DFT results

Measurements on Y2C (R-3m) find a volume of 22.71 Å³/atom (diffraction).
Task: estimate the PBEsol result for Y2C electride (space group R-3m).
Answer: volume 22.3 Å³ per atom

Q: What does PBEsol give for TaNb5In2 (space group I4/mmm)?
A: The volume is 18.4 Å³ per atom.

Task: estimate the MACE-MPA-0 (machine-learned potential) result for Pb7Se4Te3 (space group R3m).
Answer: volume 32.4 Å³ per atom

Experimentally, unstrained CuAlSe2 (I-42d) has a volume of 21.54 Å³/atom (diffraction).
Q: What does r2SCANh give for CuAlSe₂ (space group P4₂/m) (+2.25% biaxial strain in the (001) plane)?
A: The volume is 27.5 Å³ per atom.

Q: What does r2SCAN give for SnGe (space group P6₃mc) (+0.5% uniaxial strain along [0001])?
A: The volume is 28.8 Å³ per atom.

Q: What does r2SCAN give for SiGeC₂ (space group P4̄m2)?
A: The volume is 11.1 Å³ per atom.

Q: What does r2SCAN+D4+SOC give for Mg₂HgZn₂Se₅ (space group I4̄m2) (at 1.5 GPa)?
A: The volume is 24.5 Å³ per atom.

Q: What does rVV10 give for Hf₂ZrS₂Se₂Te₂ (space group C2/m)?
A: The volume is 27.3 Å³ per atom.

Q: What does rMS-RPBEl give for GdTeCl (space group P4/nmm)?
A: The volume is 26.4 Å³ per atom.

Q: What does r2SCAN+D3(BJ) give for Ca₄AsSeSCl (space group I4̄m2)?
A: The volume is 24.7 Å³ per atom.

Task: estimate the r2SCAN result for Ga₃Al₂PAs₄ (space group R3m).
Answer: volume 22.3 Å³ per atom

Q: What does GFN1-xTB (tight binding) give for InAlPAs (space group R3m) (+1% biaxial strain in the (0001) plane)?
A: The volume is 23.9 Å³ per atom.

Q: What does optB88-vdW give for Li₂Ca₂SbBi (space group P6̄m2)?
A: The volume is 25.3 Å³ per atom.

Task: estimate the r2SCAN+D3(BJ) result for Ba2SrIn2AsP3 (space group Cm).
Answer: volume 28.3 Å³ per atom

Task: estimate the HSE06 result for Ca₂RuGa₃ (space group R3̄m).
Answer: volume 19.1 Å³ per atom

Task: estimate the r2SCAN result for PdRh2 (space group Immm).
Answer: volume 14.1 Å³ per atom

Task: estimate the r2SCAN result for TaAlRu3 (space group Cmcm).
Answer: volume 14.4 Å³ per atom

Q: What does PET-MAD-S 1.6 (machine-learned potential) give for Cd₅MgS₅Se (space group P3m1)?
A: The volume is 25.5 Å³ per atom.

Task: estimate the HSEsol result for AuLi₂Zn (space group F4̄3m).
Answer: volume 14.5 Å³ per atom

In the lab, Li3Sb (Fm-3m) shows a volume of 17.64 Å³/atom (diffraction).
Task: estimate the WC result for Li3Sb (space group Fm-3m).
Answer: volume 17.3 Å³ per atom

Q: What does PBEsol give for LuCo₂Ge₂ (space group Fmmm)?
A: The volume is 14.8 Å³ per atom.

Q: What does HISS give for Au₄SnSiBi₄ (space group Pm)?
A: The volume is 26.2 Å³ per atom.

Task: estimate the PBEsol result for MoBiAs (space group Cmc2₁).
Answer: volume 20.5 Å³ per atom

Task: estimate the PBEsol result for CsBC (space group P6̄m2).
Answer: volume 14.4 Å³ per atom